Ru2BaO5 [P-3m1] by r²SCAN (remark: the magnetic order is undecided) => magnetic moment per atom 0.00 μB/atom
WNbGaO6 [P21] by r²SCAN => atomic volume 10.8 Å^3/atom
samarium cuprate [Cmce] by r2SCAN+U (remark: 4f moments left out) => maximum local moment m_max 0.57 μ_B, net magnetization 0.00 T, energetic preference for ferromagnetism over the lowest-lying alternative ordering -163.7 meV per magnetic atom; vs experiment: Sm2CuO4 (I4/mmm): ordered moment 0.37 μB (for Sm, roughly, by neutron diffraction)
PbPd5Co2SeS [I4mm] by r²SCAN => enthalpy of formation -0.16 eV/atom
Ga2SiN3 [Cm] by r²SCAN => enthalpy of formation -0.68 eV/atom
CaBa3GeN4 [P-1] by r²SCAN => atomic volume 20.3 Å^3/atom
Ca5Sb3 [P63/mcm] by r2SCAN+rVV10 => atomic volume 30.5 Å^3/atom; vs experiment: volume 31.02 Å³/atom (diffraction)
Ti2Ga2N [P63/mmc] by r²SCAN => atomic volume 14.1 Å^3/atom
MgPNS2 [R-3] by r2SCAN+rVV10 => ρ_calc 1.93 g cm⁻³, formation energy ΔEcp relative to the most competing phases 173 meV per atom, E_coh per atom 4.07 eV/atom
MgBeAl2O4F2 [Pnma] by r²SCAN => calculated energy gap 6.75 eV
Bi3PbPt4HfY3 [I222] by r²SCAN => atomic volume 24.4 Å^3/atom
Ag2Ti3Ge3 [C2/m], without spin polarization by r²SCAN => atomic volume 16.5 Å^3/atom
MnCo3Y4O14 [R-3m] by r2SCANh => calculated energy gap 1.97 eV
Ba2Sr2Ag2PbBi2Te6 [R-3m] by r2SCAN+rVV10 => incompressibility 39 GPa
SnMnO4 [P21/c] by r2SCAN+U => maximum local moment m_max 2.61 μ_B, net magnetization 0.00 T, energetic preference for ferromagnetism over the lowest-lying alternative ordering -8 meV per magnetic atom
Y2TiN2 [P21/m] by r²SCAN => maximum local moment m_max 0.54 μ_B, net magnetization 0.00 T, absolute DOS spin polarization at EF 0.00 %, energetic preference for ferromagnetism over the lowest-lying alternative ordering -50 meV per magnetic atom
IrO(OH) [Pnma] by r2SCAN+rVV10 => magnetic moment per atom 0.00 μB/atom
MnSc2HfSe6 [P-31m] by r2SCAN+rVV10 => enthalpy of formation -1.62 eV/atom
BeLi2Cl4 [P-42c] by r2SCAN0 => magnetic moment per atom 0.00 μB/atom
Cu2Ge2MoTe5 [P-1] by r2SCAN+rVV10 => enthalpy of formation -0.02 eV/atom
1T-molybdenum disulphide (0001) by r2SCAN+rVV10 => vacuum work function 5.32 eV; vs experiment: MoS2 (P63/mmc): work function 4.3 eV (undoped, before oxygen plasma treatment)
La2ScNiPt2C4 [P21/c] by r²SCAN => magnetic moment per atom 0.00 μB/atom
Ga2SiO5 [Cc], no spin by r²SCAN => ρ_calc 4.94 g cm⁻³, E_coh per atom 5.44 eV/atom
Co3B [Cmcm], (112) surface by r²SCAN => vacuum work function 4.91 eV
Ca2C3 [C2/m] by r²SCAN => ρ_calc 2.65 g cm⁻³, formation energy ΔEcp relative to the most competing phases -147 meV per atom, E_coh per atom 5.68 eV/atom
MgGa2TiO6 [R-3] by r²SCAN => atomic volume 9.9 Å^3/atom
Fe2Cu2Ca4O9 [Pmc21] by r2SCAN+U => calculated smallest valence-to-conduction band separation at the same k-point 1.09 eV
ScCuBaS3 (130) [Cmcm] by r²SCAN => γ_surf 0.46 J m⁻²
cadmium telluride [P42/mnm] by HSE06+D3 => magnetic moment per atom 0.00 μB/atom
BeIr5Sc2B2 [P4/mbm] by r²SCAN => incompressibility 250 GPa
MnVLaB6 [Imm2], double counting: fixed, bands: r2scan, kelvin: 600 by r2SCAN+DMFT at 600 K with a fixed double counting, paramagnetic => paramagnetic DMFT band gap 0.0 eV, maximum root-mean-square z component of the instantaneous local moment in DMFT 2.04 μ_B
Sn12Ge5 [Fd-3m] by r²SCAN => atomic volume 36.0 Å^3/atom